Computed values

With DFT (r2SCAN), we obtain for Zn2SiO4-III (space group Pnma) (remark: without LO-TO splitting) a highest optical phonon frequency at Γ of 1026 cm⁻¹.
With r2SCANh, we obtain for MgWO4 (magnesium tungsten oxide) (space group C2) (remark: without LO-TO splitting) a highest optical phonon frequency at Γ of 988 cm⁻¹. When MgWO4 (P2/c) is measured, the highest zone-centre phonon is 917 cm⁻¹ (Raman spectroscopy).
With r2SCANh, we obtain for AgScS2 (silver scandium sulfide) (space group Pnma) (remark: without LO-TO splitting) a highest optical phonon frequency at Γ of 363 cm⁻¹.
Calculations on CaSn(CO3)2 (space group R-3) with hybrid DFT (HSE06) (remark: without LO-TO splitting) yield a highest optical phonon frequency at Γ of 1463 cm⁻¹.
Calculations on SrAc2Si2O8 (space group R-3m) with r2SCAN+rVV10 (remark: without LO-TO splitting) yield a highest optical phonon frequency at Γ of 946 cm⁻¹.
With HSE06+D3, we obtain for Li2Sn2Te3 (space group R-3m) (remark: without LO-TO splitting) a highest optical phonon frequency at Γ of 319 cm⁻¹.
Calculations on CuB2O4 (space group I-42d) with r2SCAN+U (remark: without LO-TO splitting) yield a highest optical phonon frequency at Γ of 1199 cm⁻¹.
Calculations on SnTa2MoS6 (tin tantalum molybdenum sulfide) (space group P6_322) with DFT (PBEsol) (remark: without LO-TO splitting) yield a highest optical phonon frequency at Γ of 412 cm⁻¹.
Calculations on BaTiO3 (barium titanium oxide) (space group Cmc2_1) with DFT (r2SCAN) (remark: without LO-TO splitting) yield a highest optical phonon frequency at Γ of 790 cm⁻¹. Experiment gives BaTiO3 (P4mm) a highest zone-centre phonon of 519 cm⁻¹ (polycrystal, Raman).
With hybrid DFT (HSE06), we obtain for BaPb4O5 (barium lead oxide) (space group P4/n) (remark: without LO-TO splitting) a highest optical phonon frequency at Γ of 485 cm⁻¹.
With HSEsol, we obtain for MgAl4Te7 (magnesium aluminum telluride) (space group P1) (remark: without LO-TO splitting) a highest optical phonon frequency at Γ of 366 cm⁻¹.
Calculations on MgAl2Te4 (magnesium aluminum telluride) (space group I-4) with HSEsol (remark: without LO-TO splitting) yield a highest optical phonon frequency at Γ of 339 cm⁻¹.
With r2SCANh, we obtain for Sn3GeS4 (space group R3) (remark: without LO-TO splitting) a highest optical phonon frequency at Γ of 292 cm⁻¹.
Calculations on CuVMoO6 (copper vanadium molybdenum oxide) (space group C2) with PBEsol+U (remark: without LO-TO splitting) yield a highest optical phonon frequency at Γ of 972 cm⁻¹.
Calculations on MgGa(CN2)2F (space group P-1) with r2SCANh (remark: without LO-TO splitting) yield a highest optical phonon frequency at Γ of 2199 cm⁻¹.
Calculations on BaHfN2 (space group P4/nmm) with HSEsol (remark: without LO-TO splitting) yield a highest optical phonon frequency at Γ of 736 cm⁻¹.
With r2SCANh, we obtain for ZnMo3O7 (space group R3) (remark: without LO-TO splitting) a highest optical phonon frequency at Γ of 806 cm⁻¹.
With r2SCANh, we obtain for Cs2LuGaO4 (space group P1) (remark: without LO-TO splitting) a highest optical phonon frequency at Γ of 831 cm⁻¹.
With r2SCAN+U, we obtain for Ca7Cr4O16(PO4)2 (space group P1) (remark: without LO-TO splitting) a highest optical phonon frequency at Γ of 1108 cm⁻¹.
Calculations on Li2CaSn2Te4 (lithium calcium tin telluride) (space group R-3m) with r2SCAN+rVV10 (remark: without LO-TO splitting) yield a highest optical phonon frequency at Γ of 308 cm⁻¹.
Calculations on Sr2Br3F13 (space group P-1) with PBE0 (remark: without LO-TO splitting) yield a highest optical phonon frequency at Γ of 561 cm⁻¹.
Calculations on RbNa2Sc(PO4)2 (space group P-3m1) with DFT (r2SCAN) (remark: without LO-TO splitting) yield a highest optical phonon frequency at Γ of 1197 cm⁻¹.
With DFT (r2SCAN), we obtain for pyrochlore Gd2Ti2O7 (remark: without LO-TO splitting) a highest optical phonon frequency at Γ of 768 cm⁻¹.
Calculations on NiWO4 (nickel tungsten oxide) (space group P-1) with r2SCAN+U (remark: without LO-TO splitting) yield a highest optical phonon frequency at Γ of 969 cm⁻¹. When NiWO4 (wolframite, monoclinic, P2/c) is measured, the highest zone-centre phonon is 891 cm⁻¹ (powder, Raman).
With hybrid DFT (HSE06), we obtain for Li2TiS3 (lithium titanium sulfide) (space group R-3) (remark: without LO-TO splitting) a highest optical phonon frequency at Γ of 447 cm⁻¹.
Calculations on Sn3W2O9 (tin tungsten oxide) (space group C2) with r2SCANh (remark: without LO-TO splitting) yield a highest optical phonon frequency at Γ of 957 cm⁻¹.
With DFT (r2SCAN), we obtain for PbLaBi3Nb2O11Te (space group P2_1) (remark: without LO-TO splitting) a highest optical phonon frequency at Γ of 870 cm⁻¹.
With DFT (r2SCAN), we obtain for LaScO3 (lanthanum scandium oxide) (space group P4_2mc) (remark: without LO-TO splitting) a highest optical phonon frequency at Γ of 695 cm⁻¹.
Calculations on AgTaO3 (space group R-3c) with r2SCANh (remark: without LO-TO splitting) yield a highest optical phonon frequency at Γ of 945 cm⁻¹.
Calculations on HoCrO3 (holmium chromium oxide) (space group Pnma) with PBEsol+U (remark: without LO-TO splitting) yield a highest optical phonon frequency at Γ of 695 cm⁻¹.
Calculations on SrGa2O4 (strontium gallium oxide) (space group P2_1/m) with r2SCANh (remark: without LO-TO splitting) yield a highest optical phonon frequency at Γ of 640 cm⁻¹.
With hybrid DFT (HSE06), we obtain for Ti5WO13 (titanium tungsten oxide) (space group P-1) (remark: without LO-TO splitting) a highest optical phonon frequency at Γ of 993 cm⁻¹.